DFT results

orthorhombic Ta3H2S6 (Cmcm, No. 63) was studied in optB86b-vdW, where its V/N equals 16.3 Å3/atom.

Within r2SCAN, rhombohedral silver germanide (Ag5Ge) (R32, No. 155) is found to have a V/N of 17.3 Å3/atom.

Within r2SCAN+rVV10, NaPb2SbTe4 (P2/m) is found to have a V/N of 32.1 Å3/atom.

Within r2SCAN+rVV10, orthorhombic Sb2O3 (Pccn, No. 56) is found to have a V/N of 16.3 Å3/atom. In experiments on it, the volume is 16.56 Å³/atom (diffraction).

Within r2SCAN, tetragonal lanthanum platinum carbide (LaPtC) (P4/mmm, No. 123) is found to have a V/N of 19.6 Å3/atom.

BiAuBr6 (P-1) was studied in r2SCAN+rVV10, where its V/N equals 33.0 Å3/atom.

Cs3GaF6 (I4/m) was studied in r2SCAN, where its V/N equals 20.7 Å3/atom. In the lab, Cs3GaF6 (Fm-3m) shows a volume of 21.08 Å³/atom (diffraction).

Within r2SCAN, TaW2H8 (P4/mmm) is found to have a V/N of 7.2 Å3/atom.

Within r2SCAN+rVV10, rhombohedral bismuth tin selenide (Bi2SnSe4) (R3m, No. 160) is found to have a V/N of 29.6 Å3/atom.

hexagonal Mg-In compound Mg2In (P-62m, No. 189) was studied in r2SCAN, where its V/N equals 22.6 Å3/atom.

trigonal potassium lanthanum cadmium oxide (KLaCd2O4) (P-3m1, No. 164) was studied in r2SCAN, where its V/N equals 17.4 Å3/atom.

hexagonal barium chromium nitride (Ba3CrN3) (P63/m, No. 176) was studied in r2SCAN, where its V/N equals 23.4 Å3/atom.

Within r2SCAN+rVV10, orthorhombic strontium zinc hydride (SrZnH) (Pnma, No. 62) is found to have a V/N of 20.4 Å3/atom.

Within r2SCAN, orthorhombic thorium beryllium boride (ThBe2B6) (Immm, No. 71) is found to have a V/N of 9.1 Å3/atom.

Within r2SCAN, orthorhombic Ca-Zn-Al compound CaZnAl (Pnma, No. 62) is found to have a V/N of 21.4 Å3/atom.

Within r2SCAN, trigonal CsTiOF3 (P31m, No. 157) is found to have a V/N of 17.3 Å3/atom.